First-principles data

## tin zirconium fluoride Sn2ZrF8 (C2/m)
rVV10 results
lattice constant a: 10.38 Å
unit-cell parameter b: 7.701 Å
length of lattice vector c: 4.976 Å

## Mn3FeAl4 (P4/mmm), Ni substituting for Fe, 1 in 4
PBEsol results
lattice constant a: 2.784 Å
length of lattice vector c: 12.75 Å
average of the 8 shortest interatomic distances from the doping site: 2.453 Å
relative change in volume per atom: 1.138 %

## hafnium rhodium germanide HfRhGe (P31m), point defect Zn_Ge (next to 3 Hf and 6 Rh), 1 in 9
r²SCAN results
lattice constant a: 6.583 Å
length of lattice vector c: 3.902 Å
average of the 9 shortest interatomic distances from the doping site: 2.623 Å
relative change in volume per atom: -0.181 %

## VP2O7 (P1)
HSE06 results
lattice constant a: 4.347 Å
unit-cell parameter b: 15.58 Å
length of lattice vector c: 8.092 Å

## Ti5Mn4Co (P4/mmm)
r²SCAN results
remark: doubtful
lattice constant a: 2.994 Å
length of lattice vector c: 14.95 Å
crystallographic density D_x: 6.419 g/cm3
average nearest-neighbour interatomic distance: 2.579 Å
closest atom–atom distance: 2.563 Å

## In6As5Sb (P-1)
PBEsol results
lattice constant a: 4.036 Å
unit-cell parameter b: 7.006 Å
length of lattice vector c: 10.71 Å

## MnIr3Al2 (P4/mmm), Pb substituting for Al, 1 in 8
PBEsol results
lattice constant a: 3.004 Å
length of lattice vector c: 9.234 Å
average of the 8 shortest interatomic distances from the doping site: 2.696 Å
relative change in volume per atom: 3.575 %

## lithium calcium cobalt hydride LiCaCoH6 (F-43m)
HSE06 results
lattice constant a: 6.750 Å
crystallographic density D_x: 2.419 g/cm3
average nearest-neighbour interatomic distance: 1.721 Å
closest atom–atom distance: 1.529 Å

## lanthanum scandium indium oxide La2ScInO6 (P2_1/c)
PBEsol results
lattice constant a: 8.149 Å
unit-cell parameter b: 5.664 Å
length of lattice vector c: 5.847 Å
crystallographic density D_x: 6.565 g/cm3
average nearest-neighbour interatomic distance: 2.164 Å
lattice parameter β (conventional cell): 90.15 deg

## cadmium mercury telluride CdHgTe2 (P3m1)
r²SCAN results
lattice constant a: 4.638 Å
length of lattice vector c: 22.82 Å

## copper oxide Cu8O7 (I-4m2)
r²SCAN results
lattice constant a: 5.759 Å
length of lattice vector c: 10.12 Å

## La2Cu3MnGe4 (C222), Si substituting for Ge (site 1 of 3), 1 in 12
r²SCAN results
lattice constant a: 6.012 Å
unit-cell parameter b: 6.030 Å
length of lattice vector c: 10.20 Å
average of the 4 shortest interatomic distances from the doping site: 2.414 Å
relative change in volume per atom: -0.482 %

## Zn-Ga-Al compound ZnGa4Al5 (P-1), point defect Ge_Ga (site 2 of 2), 1 in 20
PBEsol results
lattice constant a: 2.904 Å
unit-cell parameter b: 2.880 Å
length of lattice vector c: 19.65 Å
average of the 12 shortest interatomic distances from the doping site: 2.883 Å
relative change in volume per atom: 0.134 %

## LiSbS (P2_1/m), point defect Se_S, 1 in 8
r²SCAN results
lattice constant a: 4.506 Å
unit-cell parameter b: 4.405 Å
length of lattice vector c: 7.198 Å
average of the 5 shortest interatomic distances from the doping site: 2.555 Å
relative change in volume per atom: 1.359 %

## titanium niobium vanadium nitride Ti3Nb2VN6 (Pmm2), point defect Bi_Nb (site 1 of 2), 1 in 8
r²SCAN results
lattice constant a: 3.055 Å
unit-cell parameter b: 4.312 Å
length of lattice vector c: 9.144 Å
average of the 6 shortest interatomic distances from the doping site: 2.311 Å
relative change in volume per atom: 2.574 %

## BaH2At (Cm), point defect Br_At (22-fold site), 1 in 8
PBEsol results
lattice constant a: 6.497 Å
unit-cell parameter b: 6.529 Å
length of lattice vector c: 10.38 Å
average of the 22 shortest interatomic distances from the doping site: 4.113 Å
relative change in volume per atom: -0.872 %

## YLiFr2At6 (Fm-3m), point defect Se_At, 1 in 24
r²SCAN results
lattice constant a: 12.35 Å
average of the 2 shortest interatomic distances from the doping site: 2.573 Å
relative change in volume per atom: -1.220 %

## barium gold copper arsenide Ba2Au3CuAs4 (C222), point defect P_As (site 3 of 3), 1 in 12
PBEsol results
lattice constant a: 6.458 Å
unit-cell parameter b: 6.463 Å
length of lattice vector c: 10.36 Å
average of the 5 shortest interatomic distances from the doping site: 2.452 Å
relative change in volume per atom: -0.705 %

## Ta-Nb-Mo compound TaNb2Mo3 (Pmma)
r²SCAN results
lattice constant a: 4.625 Å
unit-cell parameter b: 4.482 Å
length of lattice vector c: 9.653 Å
crystallographic density D_x: 10.87 g/cm3
average nearest-neighbour interatomic distance: 2.757 Å
closest atom–atom distance: 2.753 Å

## Au-Ag-In compound AuAg15In4 (P4/mmm), point defect Si_In (site 2 of 2), 1 in 8
r²SCAN results
lattice constant a: 4.190 Å
length of lattice vector c: 20.48 Å
relative change in volume per atom: -0.895 %

## L12 Pd3Ti (Pm-3m), point defect Ga_Ti, 1 in 8
r²SCAN results
lattice constant a: 3.896 Å
average of the 12 shortest interatomic distances from the doping site: 2.771 Å
relative change in volume per atom: -0.129 %

## Hf-Fe-Pd-Al compound HfFePdAl (I-4m2)
PBEsol results
lattice constant a: 4.359 Å
length of lattice vector c: 6.207 Å

## orthorhombic indium(II) sulfide
PBEsol results
lattice constant a: 4.365 Å
unit-cell parameter b: 10.70 Å
length of lattice vector c: 3.950 Å
crystallographic density D_x: 5.289 g/cm3
average nearest-neighbour interatomic distance: 2.517 Å
mean separation ⟨d⟩ between sulfur and its 3 closest neighbors: 2.556 Å
experimental value: a = 4.451, b = 10.65, c = 3.946 Å (orthorhombic, single crystal, 275 K, single-crystal X-ray diffraction, on the paper's own axes), density = 5.18 g/cm³

## Cu3PS4 (I-42m)
r²SCAN results
lattice constant a: 5.187 Å
length of lattice vector c: 10.18 Å

## zircon-type gadolinium orthovanadate
PBEsol results
lattice constant a: 7.187 Å
length of lattice vector c: 6.293 Å
experimental value: a = 7.223, c = 6.374 Å (293 K, diffraction)

## Rh-Co compound RhCo (P3m1), point defect Ag_Rh (site 5 of 7), 4.76% Ag
r²SCAN results
lattice constant a: 2.637 Å
length of lattice vector c: 29.21 Å
average of the 12 shortest interatomic distances from the doping site: 2.674 Å
relative change in volume per atom: 0.631 %

## MnTl2Cl2Br4 (I4/mmm)
r²SCAN results
lattice constant a: 7.235 Å
length of lattice vector c: 9.864 Å

## ZnSiO3 (R3m)
r²SCAN results
lattice constant a: 3.128 Å
length of lattice vector c: 16.62 Å

## Hf3Zr3In (P63/m)
r²SCAN results
lattice constant a: 8.430 Å
length of lattice vector c: 5.139 Å

## Sn3Ge8Si3 (Cm)
r²SCAN results
lattice constant a: 13.61 Å
unit-cell parameter b: 4.103 Å
length of lattice vector c: 12.36 Å

## Sc-Ag-Cu-Al compound Sc4AgCu2Al (R-3m)
r²SCAN results
lattice constant a: 4.694 Å
length of lattice vector c: 23.16 Å

## ε1-tricopper germanide (Pmmn)
r²SCAN results
lattice constant a: 4.177 Å
unit-cell parameter b: 5.243 Å
length of lattice vector c: 4.522 Å
crystallographic density D_x: 8.830 g/cm3
average nearest-neighbour interatomic distance: 2.569 Å
closest atom–atom distance: 2.561 Å
experimental value: a = 4.2 Å (on the paper's own axes)